First-principles data

MS2 run on HfNbS₄, sheet finished: density of states within about 0.2 eV of the Fermi level = 0.360 states/eV per atom
CHGNet 0.3.0 (machine-learned potential) run on D022 VAl₃ finished: volume = 14.8 Å³ per atom
PBEsol run on GdRh2 in Fd-3m finished: volume = 17.3 Å³ per atom
SCAN run on GaAlNAs in No. 25 finished: density of states within about 0.2 eV of the Fermi level = 0.097 states/eV per atom
MACE-MPA-0 (machine-learned potential) run on Ge₅Si in No. 189 finished: energy of formation = 0.01 eV per atom
MACE-MPA-0 (machine-learned potential) run on BaSiO₃ in No. 38, (001) biaxial strain, ε = +1% finished: energy relative to the unstrained cell = 2.018 meV/atom, mean in-plane stress, positive in tension = 2.284 GPa
PET-OMat-S (machine-learned potential) run on FeRu3PtNi3 in P-4m2 finished: volume = 12.7 Å³ per atom
PBEsol run on 2H-CuGaO₂ in No. 194 (remark: without LO-TO splitting) finished: top optical phonon = 749 cm⁻¹ [measured: CuGaO2 (rhombohedral delafossite, R-3m): highest zone-centre phonon = 729 cm⁻¹ (Raman spectroscopy)]
LDA run on BaCaTi2O6 in Pm finished: mean electron mass = 0.63 electron masses
r²SCAN run on zircon-type ZrSiO₄, ε = -4.5% along [110], all other strain components zero finished: energy relative to the unstrained cell = 21.78 meV/atom, uniaxial stress, positive in tension = -14.73 GPa
PBE run on LaFe₅Ga in No. 62 finished: lattice constant a = 8.071 Å, lattice constant b = 5.010 Å, lattice constant c = 10.42 Å
PBEsol run on ZnSiAs₂ in No. 160 finished: density = 4.663 g/cm³, mean distance to the nearest neighbour = 2.362 Å, lattice constant a = 3.953 Å, lattice constant c = 19.21 Å, mean distance from the As site to its first shell of neighbours = 2.453 Å [measured: ZnSiAs2 (chalcopyrite, I-42d): density = 4.7 g/cm³]
PBE run on AlNbO₄ in No. 115, under 12 GPa (remark: doubtful) finished: hole mass (harmonic mean over directions) = 1.144 m_e
SevenNet-l3i5 (machine-learned potential) run on SrC2N2S2 in C2/c finished: energy of formation = -0.52 eV per atom
PBE run on TiNbS₄ in No. 65 finished: energy of formation = -1.20 eV per atom
PBEsol run on NaAuF4 in I4/mcm finished: volume = 13.8 Å³ per atom [measured: volume = 13.90 Å³/atom (diffraction)]
PBEsol run on Na₃YBr₆ in No. 225, under 4 GPa finished: calculated smallest direct gap = 3.084 eV
PBEsol run on BaSr₂Sn₃O₉ in No. 123, (001) biaxial strain, ε = -0.8% finished: volume = 13.5 Å³ per atom
PBEsol run on Mo₃Se₂S₄, sheet finished: electron affinity = 4.18 eV
PBEsol run on YScNb2O8 in P2, -1.5% biaxial strain in the (001) plane finished: volume = 11.3 Å³ per atom
vdW-DF-cx run on SrCaSn2O6 in P4/mmm (remark: doubtful) finished: hole mass (harmonic mean over directions) = 1.042 m_e
PBE run on InAlGa₂O₆ in No. 146, under uniaxial strain of +1% in the [11̄00] direction finished: volume = 10.5 Å³ per atom
r²SCAN run on FeB-type HfSi in No. 62 finished: volume = 16.9 Å³ per atom [measured: volume = 16.97 Å³/atom (diffraction)]
revPBE run on MoRe3 in Pmm2 finished: density of states within about 0.2 eV of the Fermi level = 1.042 states/eV per atom, mean Fermi velocity = 4.077 10⁵ m/s
LDA run on TiS₂ in No. 164 (remark: doubtful) finished: density of states within about 0.2 eV of the Fermi level = 0.205 states/eV per atom
PBEsol run on MgB2ZrO6 in R-3, -2.25% biaxial strain in the (0001) plane finished: volume = 9.6 Å³ per atom
HSE06@PBE run on NaLi₅P₂ in No. 156, (0001) biaxial strain, ε = +2% finished: calculated band gap = 1.65 eV
PBEsol run on CdGeH₃F₃ in No. 47 finished: energy of formation = -0.93 eV per atom
PBE+D3(BJ) run on LiH₂N in No. 138 finished: lowest optical phonon at the zone centre (negative if imaginary) = 137.1 cm⁻¹, mean electronic relative permittivity = 3.028, long-wavelength refractive index (mean over directions) = 1.740
PBEsol run on LiBiO₂ in No. 166 finished: energy of formation = -1.34 eV per atom
PBEsol run on CoTa₂O₆ in No. 136 finished: calculated band gap = 0.17 eV [measured: band gap = 3.22 eV (trirutile, powder, UV-Vis diffuse reflectance)]
PBE run on LaB6 in Pm-3m, +1.5% shear strain between [110] and [001] (remark: without LO-TO splitting) finished: top optical phonon = 1259 cm⁻¹ [measured: unstrained LaB6 (Pm-3m): highest zone-centre phonon = 1256 cm⁻¹ (single crystal, A1g mode, highest of the Raman-active modes, Raman scattering)]